{"compound": "Mg7Zn3F20", "space_group": "Pmn21", "system": "temperature: 300", "method": "r2SCAN", "average lattice thermal conductivity κ_L at room temperature without isotope scattering (Boltzmann transport equation, r2SCAN) [W/(m·K)]": 9.55, "4ph scattering rate Γ_4ph normalised by the total rate for heat-carrying modes at room temperature (BTE with r2SCAN force constants) [%]": 9.0, "phonon MFP at 50% of cumulative κ_L at room temperature from the Boltzmann transport equation with r2SCAN [nm]": 12.1}
{"compound": "Cu2AlO3", "space_group": "Pmmn", "method": "r²SCAN+U+rVV10", "magnetic moment [μB per atom]": 0.0}
{"compound": "MgAl2GeAs4", "space_group": "I-4, #82", "method": "r²SCANh", "computed smallest direct gap [eV]": 1.54, "computed band-gap energy (incl. SOC) [eV]": 1.31, "crystal density [g/cm3]": 3.97, "E_hull (compound itself excluded from the hull) [meV atom⁻¹]": 32}
{"compound": "BiGaGe2Te6", "space_group": "R3, #146", "system": "temperature: 600, bands: hse06, carriers: holes, doping: 19", "method": "AMSET without the carriers' screening of phonons (r²SCAN's bands fitted to HSE06's, with spin-orbit coupling)", "Seebeck coefficient calculated with AMSET at 600 K and a hole concentration of 10¹⁹ cm⁻³ [uV/K]": 423}
{"compound": "MgZnBe3S5", "space_group": "Imm2, #44", "system": "temperature: 300, grain: 20", "method": "Boltzmann equation in PET-MAD, on a structure that the potential relaxed and DFT didn't", "average lattice thermal conductivity at room temperature for a grain size of 20 nm (BTE, machine-learning potential) [W/(m·K)]": 6.32}
{"compound": "L12 scandium trialuminide", "method": "r2SCAN", "B_0 [GPa]": 94, "lab value": "bulk modulus = 91.5 GPa (L12 ordered cubic, 298 K)"}
{"compound": "OsPtAl2", "space_group": "P4/mmm", "method": "r2SCAN", "formation enthalpy [eV per atom]": -0.8}
{"compound": "Ag2Ni3Mn3FePd(PO4)6", "space_group": "C2", "system": "temperature: 300", "method": "r²SCAN+U", "remark": "without scattering by spins", "lattice thermal conductivity along the most conductive direction at room temperature (BTE, r2SCAN+U) [W/(m·K)]": 1.64, "orientation-averaged κ_ph at room temperature with all elements monoisotopic (Boltzmann transport, r2SCAN with a Hubbard U correction) [W/(m·K)]": 1.45, "κ_ph,a (300 K, r2SCAN+U BTE) [W/(m·K)]": 1.56, "lattice thermal conductivity along the b axis at room temperature (BTE, r2SCAN+U) [W/(m·K)]": 1.19, "r²SCAN+U Boltzmann transport lattice thermal conductivity κ_lat along [001] at room temperature [W/(m·K)]": 1.52}
{"compound": "TlGeTaO5", "space_group": "Pna21, #33", "method": "r2SCAN", "B_0 [GPa]": 70}
{"compound": "SrSiTeO6", "space_group": "P312, #149", "method": "r2SCAN", "phononic thermal conductivity κ_ph parallel to the crystallographic a axis at room temperature from the BTE at the r2SCAN level [W/(m·K)]": 12.96, "lattice thermal conductivity along the b axis at room temperature (BTE, r2SCAN) [W/(m·K)]": 12.96, "phonon thermal conductivity along the c axis at room temperature from r2SCAN Boltzmann transport calculations [W/(m·K)]": 6.29, "phonon MFP at 50% of cumulative κ_L at room temperature from the Boltzmann transport equation with r2SCAN [nm]": 36.0, "average lattice thermal conductivity κ_L at room temperature without isotope scattering (Boltzmann transport equation, r2SCAN) [W/(m·K)]": 10.88, "4ph scattering rate Γ_4ph normalised by the total rate for heat-carrying modes at room temperature (BTE with r2SCAN force constants) [%]": 4.8}
{"compound": "BiNF", "space_group": "R3m, #160", "method": "r²SCAN+rVV10", "highest magnetic moment on any atom [μ_B]": 0.21, "net magnetization [T]": 0.00, "abs(P(E_F)) [%]": 0.00, "magnetic energy difference ΔE = E_other − E_FM (lowest-energy other order) [meV per magnetic atom]": -13}
{"compound": "Li6Zn2In4Ga8Se12S5", "space_group": "P-3m1, #164", "method": "r²SCAN+rVV10", "average volume per atom [Å3/atom]": 23}
{"compound": "KSrBi", "space_group": "Pnma, #62", "method": "r2SCAN", "formation enthalpy [eV per atom]": -0.9}
{"compound": "Sc2Ti4O11", "space_group": "C2/c, #15", "method": "r2SCAN", "computed VBM–CBM gap [eV]": 3.3}
{"compound": "RhSi2", "space_group": "Fm-3m, #225", "method": "a learned potential, on a structure that the potential relaxed and DFT didn't", "volume after relaxation with a machine-learning interatomic potential instead of DFT [Å3/atom]": 14.80, "formation energy from a machine-learning potential on its own relaxed structure without DFT relaxation [eV per atom]": -0.458, "MLIP energy above competing phases (MLIP-relaxed structure, no DFT relaxation) [meV atom⁻¹]": 96}
{"compound": "SbAsTe3", "space_group": "R3m", "method": "r²SCAN+rVV10", "shear modulus [GPa]": 21, "Young's modulus [GPa]": 52}